ZrTiCu, (110)-oriented slab, around 9 angstroms thick, outermost copper swapped out for gold by PBEsol => density of states within about 0.2 eV of the Fermi level 1.065 states/eV per atom, spin polarisation near the Fermi level 2.10 %, largest spin moment on one atom 0.665 μB
Ti4NbGa3 (space group I4/mmm) by PET-OMAD-S (machine-learned potential) => lowest optical phonon at the zone centre (negative if imaginary) 97.35 cm⁻¹
cubic dititanium carbide, Ge_Ti, 1/32 substitution by r2SCAN-L => density of states within about 0.4 eV of the Fermi level 0.563 states/eV per atom
Ge2Si3C5, freestanding sheet by MVS (remark: doubtful) => work function 4.71 eV
ZrTiSi2Se2 (space group P4mm), neutral Se_i, 48-atom supercell, referenced to the pure elements by PBEsol (remark: doubtful) => defect formation energy 4.83 eV
InGaS3 (space group Cmc21) by HSEsol => calculated band gap 2.68 eV; vs measured: InGaS3 (P61): band gap = 2.73 eV (imaging spectroscopic ellipsometry)
In2GeS (space group I-42d) by PET-OMAD-S (machine-learned potential) => lowest optical phonon at the zone centre (negative if imaginary) 44.33 cm⁻¹
RbGaP(010) (space group C2/m), 4.0 Å thin film by HSE06 => calculated smallest direct gap 1.138 eV